Benchmark for NaCl-type PuP

Formation energy
- calculated, r2SCAN: -1.485 eV/atom
- experiment: -318 kJ/mol, or -1.6479 eV/atom (formation enthalpy, 298 K)

Net moment
- calculated, LDA: 2.414 μB/atom
- calculated, r2SCAN: 2.496 μB/atom
- calculated, BEEF-vdW: 2.498 μB/atom
- calculated, PBEsol: 2.451 μB/atom
- calculated, HSE12s: 2.49 μB/atom
- calculated, optB88-vdW: 2.441 μB/atom
- calculated, PBEsol+SOC: 2.2 μB/atom
- calculated, HSE06: 2.492 μB/atom
- calculated, MGGAC: 2.455 μB/atom
- experiment: 0.21 μB (saturation moment per atom, NaCl type, extrapolated to 0 K)
- experiment: 0.385 μB (saturation moment per atom, NaCl type, extrapolated to 0 K)
- experiment: 0.25 μB (saturation moment per atom, NaCl type, approximate)

Density
- calculated, PBEsol: 10.56 g/cm³
- calculated, r2SCAN: 9.74 g/cm³
- experiment: 9.88 g/cm³ (NaCl type)
- experiment: 9.87 g/cm³ (fcc)
- experiment: 9.85 g/cm³ (fcc)
- experiment: 9.9 g/cm³ (100% theoretical density)

Band gap
- calculated, HSE06: 0.00 eV
- calculated, r2SCAN: 0.00 eV
- calculated, LDA: 0.00 eV
- calculated, PBEsol+SOC: 0.00 eV
- calculated, PBEsol: 0.00 eV
- calculated, optB88-vdW: 0.00 eV
- calculated, MGGAC: 0.00 eV
- calculated, BEEF-vdW: 0.00 eV
- calculated, HSE12s: 0.00 eV
- experiment: 0 eV (a metal, no gap)

Lattice constant a
- calculated, PBEsol: 5.573 Å
- experiment: 5.664 Å (fcc)
- experiment: 5.661 Å (NaCl type)
- experiment: 5.659 Å (NaCl type)
- experiment: 5.644 Å (NaCl type)

Volume
- calculated, r2SCAN: 23.45 Å³/atom
- calculated, LDA: 21 Å³/atom
- calculated, PET-OMat-S (machine-learned potential): 22.6 Å³/atom
- calculated, PBEsol: 21.63 Å³/atom
- calculated, SevenNet-0 (machine-learned potential): 22.8 Å³/atom
- calculated, BEEF-vdW: 23.33 Å³/atom
- experiment: 22.71 Å³/atom (diffraction)